Simulation summary

BeCdS₄Zn₂ [R3m] was studied in PBEsol (remark: without LO-TO splitting), where its highest Γ-point phonon frequency equals 594 cm⁻¹. Within r²SCAN+SOC, AuNbTi [P4/nmm] (at 16 GPa) is found to have a cell volume per atom of 15.8 Å³/atom. Within PET-OMat-S (machine-learned potential), Ge₂LaSiTi [I4̄m2] is found to have an elastic constant C44 of 53.63 GPa, a ν (Hill average) of 0.262, a polycrystalline P-wave velocity of 4.950 km/s, an aggregate shear-wave velocity VS of 2.811 km/s and a Debye temperature derived from elastic moduli of 342.4 K. In experiments on unstrained Mn (I-43m), the volume is 12.20 Å³/atom (diffraction). Mn [R3̄m] (-2% biaxial strain in the (0001) plane) was studied in HSE06, where its cell volume per atom equals 9.9 Å³/atom. CuMg₄Rh [I422] (+2.25% shear strain between [110] and [001]) was studied in PET-OMat-S (machine-learned potential), where its lowest zone-centre optic mode frequency (negative when imaginary) equals 108.8 cm⁻¹. Within PET-OMat-S (machine-learned potential), ordered Hf₀.₅Ti₀.₅PdW [Imm2] (remark: without LO-TO splitting) is found to have a highest Γ-point phonon frequency of 282 cm⁻¹. O₆Pd₂Zr [P3̄1m] (+0.5% uniaxial strain along [1-100]) was studied in PBEsol, where its lowest zone-centre optic mode frequency (negative when imaginary) equals 192.8 cm⁻¹. CGe₃Pb₂Si₂ [Cm] was studied in LAK (remark: doubtful: it includes the strain energy of another functional's geometry), where its E_form equals 0.46 eV/atom. Within PBEsol, OTa [P4/nmm] (+1.2% uniaxial strain along [001]) is found to have a calculated E_gap of 0.00 eV. AgBrI₃Na₃ [Pm3̄m] was studied in HSE06, where its lowest zone-centre optic mode frequency (negative when imaginary) equals 15.37 cm⁻¹. Ga₂SSe₂ [Cm] was studied in SevenNet-0 (machine-learned potential), where its Hill shear modulus equals 14.86 GPa, its polycrystalline Young's modulus (Hill) equals 36.87 GPa, its ν (Hill average) equals 0.241, its polycrystalline P-wave velocity equals 3.146 km/s, its aggregate shear-wave velocity VS equals 1.839 km/s and its Debye temperature derived from elastic moduli equals 207.9 K. Within PBEsol, Al₂GaN₄Y [Pmm2] (+2.4% uniaxial strain along [010]) is found to have a strain energy per atom of 2.355 meV/atom and an applied uniaxial stress (σ > 0 for tension) of 2.465 GPa.